r2SCAN predicts that hexagonal Sc1 Sn3 (P63/mmc, hexagonal) has a volume of 25 A^3/atom. LAK predicts that a neutral Si vacancy (7-fold site) in TiNiSi4 (R-3m) (24-atom cell) has an average DOS within approximately ±0.4 eV of the Fermi level of 0.390 states/eV per atom. WC predicts that neutral aluminum on the copper site (site 2 of 2) in tetragonal Al1 Cu3 (P4/mmm, tetragonal) (32-site supercell) has an average DOS within approximately ±0.4 eV of the Fermi level of 0.286 states/eV per atom. r2SCAN gives the (10-10) facet of trigonal Mo2 Nb1 (P-3m1, trigonal) (film thickness 3.9 Å) a mean nearest-neighbour distance of 2.453 Å, a geometric slab thickness excluding atomic radii of 2.214 Å and a smallest interatomic separation of 2.319 Å. PBE0 gives a titanium substitutional on antimony (next to 3 Se and 3 Te) in rhombohedral Sb2 Se1 Te2 (R3m, rhombohedral) (sublattice concentration 1/14) (remark: doubtful: the k-points may have missed a band edge, or a crossing of bands) a calculated largest energy gap near the Fermi level of 1.402 eV and a calculated energy gap between occupied and unoccupied states of 1.402 eV. Experiment gives undoped Sb2 Se1 Te2 (alloy, R-3m) a band gap of 0.42 eV (98 K, FTIR). GFN1-xTB (tight binding) predicts that In1 P1 has a vL (polycrystal) of 4.748 km s⁻¹, a vt (polycrystal) of 2.379 km s⁻¹ and a Debye temperature from elastic wave velocities of 265.9 K. Experimentally, it has a longitudinal speed of sound of 5.13 km/s (zincblende, 300 K), a transverse speed of sound of 3.1 km/s (zincblende, 300 K) and a Debye temperature of 321 K (zincblende, 0 K). r²SCAN+D3(BJ) predicts that a two-dimensional crystal of 2H ε-GaSe (1 layer thick) has an electron affinity of 3.6 eV. In the lab, GaSe (phase not stated) shows an electron affinity of 3.35 eV. HSE06@PBE predicts that the (11-20) surface of Ba2PCl (R-3m) (9.2 Å film) has an ionization potential (IP) of 3.4 eV. revPBE gives a sheet of Ge2SSe (P21/m) (4 layers) an ionization potential (IP) of 4.6 eV. In experiments on Ge2SSe (alloy, Pnma), the ionisation energy is 5.6 eV (XPS). PBEsol predicts that the (1 0 0) facet of tetragonal Co1 Nb1 Ni1 Si2 (I-4m2, tetragonal) (film thickness 7.1 Å) has a surface energy of 2.7 J m⁻². PBE+D3(BJ) gives a neutral vacant chlorine site (next to 2 Ca and 2 Sn) in tetragonal Ca2 Cl3 P1 Sn1 (P4/mmm, tetragonal) (28-site supercell) an average DOS within approximately ±0.4 eV of the Fermi level of 0.118 states/eV per atom. PBE predicts that a (110)-oriented slab of Co1 Ga1 (≈12 Å thick, Ga → Ti substitution at the outermost Ga sites) has a vacuum work function of 4.6 eV.